First-principles data

Crystal & Space group & Case & Method & Remark & Result & experiment \\
\hline
CaLuB6C6 & R3m & - & PET-OMat-S (machine-learned potential) & doubtful: it relaxed to a cell whose proportions differ from the given one's by over 8% & ΔE_f -0.1 eV/atom & - \\
monoclinic Co4B3 & C2/c & - & PET-OMat-S (machine-learned potential) & - & K_0 260 GPa & - \\
cubic perovskite KMgF3 & Pm-3m & -1% biaxial strain in the (110) plane & PBE & - & static relative permittivity 7 & unstrained KMgF3 (Pm-3m): static permittivity = 5.39 (single crystal, infrared reflectivity at room temperature) \\
β-iron monoboride & Pnma & -0.8% equibiaxial strain in (001) & PBEsol & - & cell volume per atom 8 Å3/atom & unstrained FeB (Pnma): volume = 8.23 Å³/atom (300 K, diffraction) \\
monoclinic CoRh & C2/m & - & PBE & - & average of the 12 shortest interatomic distances from the Co site 2.608 Å & - \\
WTiS2Se2 & P-6m2 & - & PBE+D3(BJ) & - & ΔE_f -0.9 eV/atom & - \\
alpha-Ga4GeO8 & C2/m & - & PBE & - & density ρ 5.393 g/cm3; average nearest-neighbor distance ⟨d_NN⟩ 1.876 Å; length of lattice vector a 12.43 Å; length of lattice vector b 3.049 Å; lattice parameter c 9.532 Å; conventional unit-cell parameter β 125.2 deg & a = 12.169, b = 3.005, c = 9.414 Å (diffraction, on the paper's own axes) \\
tetragonal Sr2LaNbO6 & P4/mmm & - & r2SCAN+rVV10 & doubtful: it includes the strain energy of another functional's geometry & ΔE_f -3.0 eV/atom & - \\